Simulation summary

1. RuFe in R3̄m: DFT (PBEsol) (remark: not the ground state) cell volume per atom 12.0 Å³/atom
2. rock-salt SrS in Fm-3m: GW (G0W0@PBE) calculated Eg^dir 4.512 eV; vs observed: smallest direct gap 4.83 eV (NaCl structure, 2 K, at X)
3. HfSSe, two-dimensional structure, +2.25% in-plane biaxial strain: DFT (PBE) directional harmonic mean hole mass ⟨1/mh*⟩⁻¹ 0.222 m_e, energy relative to the unstrained structure 9.431 meV per atom, mean normal membrane stress (tension positive) 1.832 N/m
4. Cs₂Au₂Br₅Cl in Fmm2: PBE+D3(BJ) directional harmonic mean hole mass ⟨1/mh*⟩⁻¹ 0.268 m_e
5. In₂TeS in R3̄m, at 2 gigapascals: PET-OMAD-S (machine-learned potential) cell volume per atom 24.5 Å³/atom
6. Fe₂RhCo in Cmmm: PW91 total magnetic moment per atom 2.09 μB/atom
7. PdIn in Pm-3m, at 3 GPa: DFT (PBEsol) mean density of states in a window of roughly ±0.2 eV centred on EF 0.333 states/eV per atom, average vF 10.34 10⁵ m/s, m.p. 1496 K; vs observed: PdIn (CsCl type, Pm-3m) at ambient pressure: melting point 1285 °C
8. Ge₄Si₅C₃ in P3m1, at 6 gigapascals: DFT (PBE) (remark: doubtful) mean density of states in a window of roughly ±0.4 eV centred on EF 0.147 states/eV per atom
9. Ba₂F₂ClI in P4mm, +0.5% strain applied along the [110] axis: r2SCAN meta-GGA calculated Eg^dir 4.990 eV
10. Ba₂HfO₄ in I4/mmm: DFT (PBEsol) calculated Eg^dir 3.557 eV
11. MnNi3 in Pm-3m, +1.6% biaxial strain in the (110) plane: MACE-MPA-0 (machine-learned potential) cell volume per atom 11.7 Å³/atom; vs observed: unstrained MnNi3 (Pm-3m): volume 11.60 Å³/atom (diffraction)
12. AlB₇N₈ in Cm, +2% isotropic strain within the (001) plane: GFN1-xTB (tight binding) cell volume per atom 6.7 Å³/atom
13. YAg₂ScH₈ in I4̄: DFT (PBEsol) formation energy from the elements -0.27 eV per atom
14. LaYGa₂O₆ in P3̄m1: DFT (PBEsol) calculated Eg^dir 2.666 eV
15. ZrPbS in P4/nmm, at 0.5 GPa: DFT-LDA (remark: doubtful) density of states at the Fermi level 0.380 states/eV per atom
16. Ru₂Ni₃Si₁₀ in I4/mmm: PET-OMat-S (machine-learned potential) formation energy from the elements -0.35 eV per atom